compound	space group	system	method	remark	result	experimental value
NbW3Mo2	Imma	-	rev-vdW-DF2	-	density of states within about 0.4 eV of the Fermi level 0.484 states/eV per atom	-
Zr6RhSn	Pm-3, no. 200	-	r²SCAN	-	density of states within about 0.4 eV of the Fermi level 1.086 states/eV per atom	-
PtCu5Zn6	Immm, no. 71	-	HSE12s	-	density of states within about 0.4 eV of the Fermi level 0.215 states/eV per atom	-
Tl5Br4I	C2/m, no. 12	(100) surface plane, thickness t = 13.5 Å	mBEEF	doubtful: it includes the strain energy of another functional's geometry	surface energy 0.2 J/m²	-
tetragonal zircon BiVO4	-	Re replacing vanadium, on 1 of 6 sublattice sites	HSE06	doubtful: it includes the strain energy of another functional's geometry	substitution energy 5.5 eV	-
AuSn4	I41/a	(110) surface, 4.4 Å film	optB86b-vdW	-	work function 4.4 eV	-
ZnHfN2	I-42d, no. 122	(110) surface plane, thickness t = 8.3 Å	EV93	-	theoretical smallest direct gap 1.170 eV	-
La2AsSb	P4/mmm	(110) surface, 9.4 Å film	TASK	-	ionization potential 3.6 eV	-
CaAgAl6	P4/mmm	Pb substituting for Al (4-fold site), 1 in 24	HSE06	-	density of states within about 0.4 eV of the Fermi level 0.229 states/eV per atom	-
Zn4SnPbTe8	Amm2	-	PET-OMAD-S (machine-learned potential)	-	volume 31 Å³ per atom	-
CeNiAl4	Cmcm, no. 63	-	HSE06	-	theoretical band gap 0.0 eV	band gap 0 eV (a metal, no gap)
VNi12Ga3	P4/mmm, no. 123	-	GGA-PBEsol	-	energy of formation -0.3 eV per atom	-
SrScAs	P4/nmm, no. 129	-	r²SCAN	-	energy of formation -1.1 eV per atom	-
Sr2Sb2Te	I4/mmm	(101) surface, 12.5 Å film	GGA-PBEsol	-	surface energy 0.4 J/m²	-
CaAuAgIn	F-43m, no. 216	neutral In monovacancy, simulation box of 32 atoms	HSE06	-	density of states within about 0.4 eV of the Fermi level 0.305 states/eV per atom	-
Hf3Ru4Ge	Pmmm	Si substituting for Ge, 1 in 4	GGA-PBEsol	-	density of states within about 0.4 eV of the Fermi level 0.279 states/eV per atom	-
La2O	P4/mmm, no. 123	neutral interstitial H, La-rich environment, 24 atoms per supercell	HSE06	doubtful: it includes the strain energy of another functional's geometry	defect formation energy -0.8 eV	-
Sc4AsSbBi2	P2/m, no. 10	neutral Bi monovacancy (site 2 of 2), simulation box of 32 atoms	r²SCAN	-	mean outward shift of the defect site's first shell of neighbours -0.013 Å; largest shift of a host atom 0.048 Å	-
TaW3Mo4Ru4Pt4	Immm, no. 71	-	SevenNet-0 (machine-learned potential)	-	shear modulus (Hill average) 50.09 GPa; Young's modulus (Hill average) 142.1 GPa; highest zone-centre vibration of the computed cell 189.3 cm⁻¹; energy of mixing from WMoRuPt and TaMoRuPt in the Pmmm structure 0.286 meV/atom; Poisson's ratio (Hill average) 0.418; longitudinal speed of sound in a polycrystal 4.802 km/s	-
MgCd2Se3	Imm2, no. 44	(010) surface plane, thickness t = 12.8 Å	N12	-	ionization potential 5.7 eV	-
Ga2Al3P5	R3m, no. 160	(11-20) surface plane, thickness t = 5.8 Å	HSE06	-	ionization potential 6.1 eV	-
Sr3Sc2Cu2O5Se2	I4/mmm	S substituting for Se, 1 in 4	optB88-vdW	-	theoretical widest gap near the Fermi level 1.504 eV; theoretical gap between filled and empty levels 1.504 eV	undoped Sr3Sc2Cu2O5Se2 (I4/mmm): band gap 2.9 eV
Ir3Sn4	R-3m	(10-11) surface, 3.6 Å film	GGA-PBEsol	-	surface energy 1.1 J/m²	-
Pb3SeTe2	Immm, no. 71	(001) surface plane, thickness t = 13.4 Å	LAK	-	surface energy 0.2 J/m²	-
HgZn5Se3Te3	P3m1	P substituting for Se (site 2 of 3), 1 in 12	GGA-PBEsol	-	theoretical widest gap near the Fermi level 0.489 eV; theoretical gap between filled and empty levels 0.000 eV	-
Ti2InN MAX phase	-	Pd replacing Ti, on 1 of 16 sublattice sites	AM05	-	density of states within about 0.4 eV of the Fermi level 0.497 states/eV per atom	-
TaFePt14	P4/mmm, no. 123	neutral Pt monovacancy (site 3 of 5), simulation box of 32 atoms	HSE06	doubtful	net spin moment of the cell 15.98 μB	-
Ga2STe2	Imm2, no. 44	neutral S antisite on the Te site, simulation box of 35 atoms	M11	-	theoretical widest gap near the Fermi level 6.813 eV; theoretical gap between filled and empty levels 6.813 eV	-
SrInP	Pnma, no. 62	(100) surface plane, thickness t = 3.7 Å	LDA	-	electron affinity 3.2 eV	-
Cs2ReFBr5	I4mm, no. 107	(100) surface plane, thickness t = 11.2 Å	HISS	not the ground state	net moment 0.3 μB per atom	-
YScAgCu	-	(110) film, about 10 Å thick, with La for the outermost Y	r²SCAN	-	density of states within about 0.2 eV of the Fermi level 0.831 states/eV per atom	-
RbKPt2O4	Amm2	(010) surface, 4.7 Å film	LDA	doubtful	work function 3.0 eV	-